Compound  Symmetry  Case  Method  Bulk modulus B_0 [GPa]  expt.
B2 RbBr  -  -  DFT-PBEsol  17  bulk modulus 14.8 GPa (CsCl structure, high-pressure phase, equation-of-state fit extrapolated to zero pressure, high-pressure X-ray diffraction)
TiWN₂  P6̄m2, hexagonal  -  DFT-PBEsol  341  -
CuTlSe₂  I4̄2d, tetragonal  -  DFT-PBEsol  56  -
ZnTe  F-43m  -1.5% biaxial strain in the (001) plane  DFT-PBEsol  55  unstrained ZnTe (F-43m): bulk modulus 51 GPa
L12 YPd₃  -  -  DFT (LDA)  162  -
wurtzite CdTe  P6₃mc, hexagonal  -  DFT-PBE  36  CdTe (F-43m): bulk modulus 42.1 GPa
TaVN₂  P6̄m2, hexagonal  -  DFT-PBEsol  351  -
AuCu3-type ScIn₃  -  -  DFT-PBEsol  66  -
Sn₂GeSi  P4̄m2, tetragonal  +2.4% biaxial strain parallel to (001)  DFT-PBEsol  50  -
Ru₂AlSi  P4/mmm, tetragonal  superlattice with a 1 + 1 repeat  SevenNet-0 (machine-learned potential)  242  -
Mg3Bi2  P-3m1  on the lattice of Mg3Sb2  DFT-PBEsol  53  unstrained Mg3Bi2 (trigonal CaAl2Si2-type, P-3m1): bulk modulus 37 GPa (300 K, equation of state fit to powder XRD)
BAlN₂  R3m, rhombohedral  -  DFT-PBEsol  253  -